First-principles data

1. InGaP₂ in P4̄m2, tetragonal, with the lattice vectors of InAlP₂: DFT (PBEsol) electron band mass 0.08 m₀ [experimental value: InGaP2 (alloy, F-43m): electron mass = 0.092 m_e (film, optically detected cyclotron resonance)]
2. CdHgPCl in Pmm2, +1.2% biaxial strain in the (010) plane: PBE+D3(BJ) electron band mass 0.17 m₀
3. CuInGeS4 in I-4: DFT (PBEsol) electron band mass 0.19 m₀
4. MgZnHf₂O₆ in R3, rhombohedral: DFT (PBEsol) electron band mass 0.41 m₀
5. LiYPCl in R3m, rhombohedral, under biaxial strain of +0.75% in the (0001) plane: PBE+D3(BJ) electron band mass 0.80 m₀
6. Li₂LaBiS₄ in C2/m, monoclinic: mBJ electron band mass 0.58 m₀
7. ZnSe (zinc(II) selenide) in P3m1, trigonal: r2SCAN meta-GGA electron band mass 0.13 m₀ [experimental value: ZnSe (phase not stated): electron mass = 0.17 m_e (300 K, zincblende and wurtzite not distinguished)]
8. Hf₂Zr₂Se₃S₅, two-dimensional structure, +1.5% in-plane biaxial strain: DFT (PBE) electron band mass 0.46 m₀
9. BeS (beryllium sulphide) in P4₂/mnm, tetragonal: GLLB-SC electron band mass 0.49 m₀
10. ZnIn2Te4 in I-4, at 3 GPa: PBE+D3(BJ) electron band mass 0.32 m₀
11. Ga6AlP4As3 in R3m: WC electron band mass 0.09 m₀
12. Al₂PSb in P3m1, trigonal, -1.5% strain along [112̄0], no Poisson relaxation: r2SCAN meta-GGA electron band mass 0.19 m₀
13. PbCl2-type tin(II) chloride, (100) in-plane biaxial strain of +4.5%, no out-of-plane cell relaxation: vdW-DF (remark: doubtful) electron band mass 0.89 m₀
14. HfTi₃O₈ in Cm, monoclinic: DFT (PBE) electron band mass 0.77 m₀
15. LaHfNO₂ in Pmma, orthorhombic, under an applied pressure of 3 GPa: revTPSS electron band mass 0.49 m₀
16. Ga₃PAs₂ in Cc, monoclinic, under biaxial strain of +2.25% in the (010) plane: GLLB-SC electron band mass 0.06 m₀
17. CsKGe2Br6 in Pm, on the lattice of CsRbGe2Br6: r2SCAN+D3(BJ) electron band mass 0.62 m₀
18. GeSi₂O₆ in C2, monoclinic, +2.4% strain along [100], no Poisson relaxation: DFT-LDA electron band mass 0.61 m₀
19. MgCd₃Se₄ in Amm2, orthorhombic, [100] axis strained uniaxially by -1.5%: DFT (PBE) electron band mass 0.09 m₀
20. Sr₃ZrTi₂O₉ in P3̄m1, trigonal, +3% strain along [0001], no Poisson relaxation: DFT-LDA electron band mass 0.55 m₀
21. CuSbI4 in P2/m: r2SCAN meta-GGA electron band mass 0.24 m₀
22. LaLuTa₂O₈ in C2, monoclinic, under biaxial strain of -3.6% in the (100) plane: DFT (PBEsol) electron band mass 1.28 m₀
23. Mg₂PbGeO₄ in Cm, monoclinic: rev-vdW-DF2 electron band mass 0.48 m₀
24. CdBiO₂Cl in P2₁/m, monoclinic, [001] axis strained uniaxially by -0.5%: PBE+D3 electron band mass 0.66 m₀